DFT results

According to MACE-MPA-0 (machine-learned potential), EuGe2-type CaSi2 [P-3m1] (remark: without LO-TO splitting) has an ω$_{max}$(Γ) of 388 cm-1. Experimentally, CaSi2 (layered Zintl phase, R-3m) has a highest zone-centre phonon of 415 cm⁻¹ (powder, Raman spectroscopy). According to DFT (PBEsol), a freestanding sheet of ordered Bi$_{2}$S$_{1.5}$Te$_{1.5}$ (+2% in-plane uniaxial strain perpendicular to the shortest lattice vector) has a harmonic mean of the directional hole effective masses of 0.665 mₑ, an energy relative to the unstrained structure of 1.793 meV atom⁻¹ and an in-plane uniaxial stress (+ tensile, − compressive) of 1.077 N/m. At the GFN1-xTB (tight binding) level, Ti2SeS [Pmm2] (+1.2% biaxial strain in the (010) plane) shows a cell volume per atom of 17.4 Å³/atom. At the DFT (PBE) level, GeBi2Te4 [I-4m2] shows a cell volume per atom of 34.2 Å³/atom. Experimentally, GeBi2Te4 (R-3m) has a volume of 29.61 Å³/atom (diffraction). At the DFT (PBEsol) level, ordered Si$_{1.5}$Ge$_{1.5}$N$_{4}$ [R3] (+4.5% uniaxial deformation along [0001]) shows a lattice constant a of 9.323 Å, a lattice parameter c of 6.037 Å, a mass density of 4.540 g/cm3, a mean nearest-neighbor separation of 1.780 Å, a minimum first-shell distance around Si of 1.757 Å and a d$_{max}$ from Si to its first coordination shell of 1.799 Å. At the DFT (PBEsol) level, O$_{3}$RuSr [Imma] (-1.5% (001) biaxial strain) shows a near-Fermi-level density of states (DOS, window half-width ≈ 0.2 eV) of 0.496 states/eV per atom, a spin polarization ratio near the Fermi energy of -18.72 %, a highest spin magnetic moment among all atomic sites of 0.931 μ_B, an energy relative to the unstrained structure of 5.192 meV atom⁻¹ and a mean in-plane normal stress in the tension-positive convention of -4.427 GPa. Experimentally, unstrained O3RuSr (Pnma) has an ordered moment of 1.4 μB (for Ru, neutron powder diffraction). At the DFT (PBEsol) level, ordered Ga$_{0.8}$Al$_{0.2}$P$_{0.8}$As$_{0.2}$ [Imm2] (-1.6% (001) biaxial strain) shows a calculated band gap of 1.23 eV. According to r2SCAN+rVV10, GeHf$_{2}$O$_{8}$Zr [Cmmm] has a calculated E$_{g}$ (direct) of 3.014 eV. According to MACE-MPA-0 (machine-learned potential), Cl$_{6}$CsKSn [P4/nmm] has a formation energy of -1.62 eV atom⁻¹. According to DFT (PBE), ordered GaP$_{0.25}$As$_{0.75}$ [I$\bar{4}$2m] ((001) biaxial strain, ε$_{∥}$ = -4.5%, ε$_{⊥}$ = 0) has a harmonic mean of the directional hole effective masses of 0.140 mₑ, an energy relative to the unstrained structure of 49.85 meV atom⁻¹ and a mean in-plane normal stress in the tension-positive convention of -8.373 GPa. At the MACE-MPA-0 (machine-learned potential) level, IrCoNiSi6 [Imm2] shows a minimum optical phonon frequency ω$_{min}$ at the Γ point (imaginary modes negative) of 93.45 cm-1. At the r2SCAN+D3(BJ) level, ordered W$_{0.25}$Mo$_{0.75}$SSe [P3m1] (+1% (0001) biaxial strain) shows a lattice constant a of 3.267 Å, a lattice parameter c of 25.25 Å, a mass density of 6.517 g/cm3, a mean nearest-neighbor separation of 2.463 Å, a minimum first-shell distance around Mo of 2.415 Å and a d$_{max}$ from Mo to its first coordination shell of 2.527 Å. At the DFT (PBE) level, ordered ScAl$_{0.5}$Ga$_{0.5}$O$_{3}$ [Cm] shows a cell volume per atom of 11.3 Å³/atom. According to DFT (PBE), BiLi$_{2}$Mg [P4/mmm] has a formation energy of -0.35 eV atom⁻¹. At the PET-OMat-S (machine-learned potential) level, W2PtNi [Pmmm] shows a minimum optical phonon frequency ω$_{min}$ at the Γ point (imaginary modes negative) of 76.07 cm-1. At the DFT (PBE) level, O$_{2}$Ti [P6$_{2}$22] (using the SnO$_{2}$ cell parameters) shows a calculated band gap of 2.70 eV. In experiments on unstrained O2Ti (tetragonal), the band gap is 3.05 eV. At the r2SCAN meta-GGA level, AuInSi [I4mm] shows a near-Fermi-level density of states (DOS, window half-width ≈ 0.2 eV) of 0.399 states/eV per atom and an average Fermi velocity of 10.97 10⁵ m/s. At the rSCAN level, Mn3AlC [Pm-3m] shows a near-Fermi-level density of states (DOS, window half-width ≈ 0.2 eV) of 0.796 states/eV per atom, a spin polarization ratio near the Fermi energy of 6.99 % and a highest spin magnetic moment among all atomic sites of 2.688 μ_B. In experiments on Mn3AlC (Pm-3m), the ordered moment is 1.25 μB (perovskite type, for Mn). According to WC, alpha2-AlTi$_{3}$ (-0.5% uniaxial deformation along [0001]) has a cell volume per atom of 16.2 Å³/atom. In the lab, unstrained AlTi3 (P63/mmc) shows a volume of 16.72 Å³/atom (300 K, diffraction). According to DFT-LDA, AuBr [Fm$\bar{3}$m] has a near-Fermi-level density of states (DOS, window half-width ≈ 0.2 eV) of 0.474 states/eV per atom, an average Fermi velocity of 5.463 10⁵ m/s, a G$_{H}$ of 3.81 GPa, an E$_{Hill}$ of 11.26 GPa, a c$_{11}$ of 84.76 GPa and a c$_{12}$ of 76.73 GPa. At the AM05 level, Al$_{2}$N$_{3}$Sc [P3m1] ([1$\bar{1}$00] axis strained by +4.5%, remaining dimensions unchanged) shows a conduction-band effective mass of 0.83 mₑ. According to r2SCAN meta-GGA, GeSi3 [C2/m] (at 4 GPa) (remark: without LO-TO splitting) has an ω$_{max}$(Γ) of 531 cm-1. In experiments on Si0.75Ge0.25 (diamond-type random alloy, Fd-3m), the highest zone-centre phonon is 502 cm⁻¹ (film, 300 K, Raman scattering). At the PBE0@PBE level, ordered Ba$_{0.5}$Sr$_{0.5}$HfO$_{3}$ [Pmm2] shows a calculated E$_{g}$ (direct) of 6.173 eV. According to AM05, CN$_{3}$Nb$_{2}$Ta$_{2}$ [P$\bar{6}$m2] (-0.8% (0001) biaxial strain) (remark: doubtful) has a near-Fermi-level density of states (DOS, window half-width ≈ 0.2 eV) of 0.398 states/eV per atom.